First-principles data

cubic BAs (F-43m); r²SCAN, harmonic (remark: without LO-TO splitting); highest Γ-point phonon frequency 697 cm^-1; vs experimental value: highest zone-centre phonon = 698 cm⁻¹ (zinc blende, single crystal, 294 K, Raman spectroscopy)
ferroelectric NaNO2; r²SCAN, harmonic (remark: without LO-TO splitting); highest Γ-point phonon frequency 1367 cm^-1; vs experimental value: highest zone-centre phonon = 1327 cm⁻¹ (powder, Raman)
NiO (Fm-3m); r²SCAN0 (remark: without LO-TO splitting); highest Γ-point phonon frequency 406 cm^-1; vs experimental value: highest zone-centre phonon = 399 cm⁻¹ (at room temperature, by infrared reflectivity, on a single crystal)
monoclinic MgWO4; r²SCAN+rVV10 (remark: without LO-TO splitting); highest Γ-point phonon frequency 926 cm^-1; vs experimental value: highest zone-centre phonon = 916.8 cm⁻¹ (wolframite, single crystal, Raman scattering)
ZrSnS3 (Pnma, no. 62); PET-OMAD, harmonic, on a structure that the potential relaxed and DFT didn't (remark: without LO-TO splitting); highest Γ-point phonon frequency 329 cm^-1; vs experimental value: highest zone-centre phonon = 331.5 cm⁻¹ (single crystal, 5 K, Raman)
cubic SrF2 (Fm-3m); PET-OMat, harmonic, on a structure that the potential relaxed and DFT didn't (remark: without LO-TO splitting); highest Γ-point phonon frequency 271 cm^-1; vs experimental value: highest zone-centre phonon = 383 cm⁻¹ (fluorite, 300 K)
MgAl2O4 spinel; DFT-PBEsol (remark: without LO-TO splitting); highest Γ-point phonon frequency 742 cm^-1; vs experimental value: highest zone-centre phonon = 768 cm⁻¹ (cubic spinel, single crystal, confocal Raman)
GaP; r²SCAN-L (remark: without LO-TO splitting); highest Γ-point phonon frequency 354 cm^-1; vs experimental value: highest zone-centre phonon = 367.3 cm⁻¹ (zinc blende, 300 K, Raman scattering)
skutterudite CoAs3 (Im-3); vdW-DF3-opt2 (remark: without LO-TO splitting); highest Γ-point phonon frequency 312 cm^-1
BiTeI (P3m1, no. 156); vdW-DF2 (remark: without LO-TO splitting); highest Γ-point phonon frequency 132 cm^-1; vs experimental value: highest zone-centre phonon = 150 cm⁻¹ (trigonal layered ambient-pressure phase, single crystal, polarised Raman spectroscopy)
Ag2WO4 (Pnn2, no. 34); PBEsol, harmonic, on the crystal relaxed again in that (remark: without LO-TO splitting); highest Γ-point phonon frequency 864 cm^-1; vs experimental value: Ag2WO4 (Fd-3m): highest zone-centre phonon = 912 cm⁻¹ (powder, micro-Raman)
vacancy-ordered double perovskite Cs2SnI6; SCAN (remark: without LO-TO splitting); highest Γ-point phonon frequency 157 cm^-1
beta-MnS (F-43m, no. 216); optB86b-vdW (remark: without LO-TO splitting); highest Γ-point phonon frequency 296 cm^-1; vs experimental value: MnS (rock salt, Fm-3m): highest zone-centre phonon = 185 cm⁻¹ (infrared reflectance)
rock-salt SrSe; BEEF-vdW (remark: without LO-TO splitting); highest Γ-point phonon frequency 124 cm^-1; vs experimental value: zone-centre TO phonon = 141 cm⁻¹
rock-salt MnO; BLYP (remark: without LO-TO splitting); highest Γ-point phonon frequency 141 cm^-1; vs experimental value: highest zone-centre phonon = 267.8 cm⁻¹ (rock salt, paramagnetic, single crystal, 300 K, inelastic neutron scattering)
CuCrO2 (R-3m); DFT-PBEsol (remark: without LO-TO splitting); highest Γ-point phonon frequency 688 cm^-1; vs experimental value: highest zone-centre phonon = 703 cm⁻¹ (3-layer polytype, powder, Raman)
cubic CdF2; BLYP (remark: without LO-TO splitting); highest Γ-point phonon frequency 279 cm^-1; vs experimental value: highest zone-centre phonon = 315 cm⁻¹ (300 K, Raman scattering)
CaF2 (Fm-3m, no. 225); r²SCAN+rVV10 (remark: without LO-TO splitting); highest Γ-point phonon frequency 334 cm^-1; vs experimental value: highest zone-centre phonon = 323 cm⁻¹ (fluorite, single crystal, 300 K, Raman spectroscopy)
beta-Nb3Br8; PBEsol, harmonic, on the crystal relaxed again in that (remark: without LO-TO splitting); highest Γ-point phonon frequency 310 cm^-1; vs experimental value: highest zone-centre phonon = 310 cm⁻¹ (300 K, polarized Raman scattering)
zinc-blende GaN (F-43m); B3LYP (remark: without LO-TO splitting); highest Γ-point phonon frequency 532 cm^-1; vs experimental value: highest zone-centre phonon = 552 cm⁻¹
Mg3Al2Si3O12 (Ia-3d, no. 230); optB88-vdW (remark: without LO-TO splitting); highest Γ-point phonon frequency 1029 cm^-1
rock-salt RbF (Fm-3m); PBE0 (remark: without LO-TO splitting); highest Γ-point phonon frequency 140 cm^-1; vs experimental value: highest zone-centre phonon = 156 cm⁻¹ (far-infrared reflection)
Cu2CoSnS4 (I-42m, no. 121); LAK (remark: without LO-TO splitting); highest Γ-point phonon frequency 337 cm^-1
NiWO4 (P2/c); rVV10 (remark: without LO-TO splitting); highest Γ-point phonon frequency 814 cm^-1; vs experimental value: highest zone-centre phonon = 892 cm⁻¹ (monoclinic wolframite, single crystal, 300 K, polarized Raman scattering)
cubic Co3O4; vdW-DF2 (remark: without LO-TO splitting); highest Γ-point phonon frequency 602 cm^-1; vs experimental value: highest zone-centre phonon = 691 cm⁻¹ (normal cubic spinel, Raman)
delafossite CuInO2 (R-3m); PBE0 (remark: without LO-TO splitting); highest Γ-point phonon frequency 678 cm^-1; vs experimental value: highest zone-centre phonon = 678 cm⁻¹ (3-layer polytype, powder, Raman)
M-type hexaferrite BaFe12O19; RPBE (remark: without LO-TO splitting); highest Γ-point phonon frequency 590 cm^-1; vs experimental value: BaFe12O19 (M-type hexaferrite (magnetoplumbite), P63/mmc): highest zone-centre phonon = 720 cm⁻¹ (film, Raman scattering)
rock-salt YbS (Fm-3m); rVV10 (remark: without LO-TO splitting); highest Γ-point phonon frequency 217 cm^-1; vs experimental value: zone-centre TO phonon = 203 cm⁻¹ (77 K, IR)
rhombohedral Sb2Te3 (R-3m); optB86b-vdW (remark: without LO-TO splitting); highest Γ-point phonon frequency 163 cm^-1; vs experimental value: highest zone-centre phonon = 165 cm⁻¹ (rhombohedral, Raman spectroscopy)
tetragonal BiOI (P4/nmm); rVV10 (remark: without LO-TO splitting); highest Γ-point phonon frequency 411 cm^-1
AlB2-type MgB2 (P6/mmm, no. 191); DFT-PBEsol (remark: without LO-TO splitting); highest Γ-point phonon frequency 692 cm^-1
rock-salt SrS (Fm-3m); OFR2 (remark: without LO-TO splitting); highest Γ-point phonon frequency 188 cm^-1; vs experimental value: zone-centre TO phonon = 194 cm⁻¹ (NaCl type)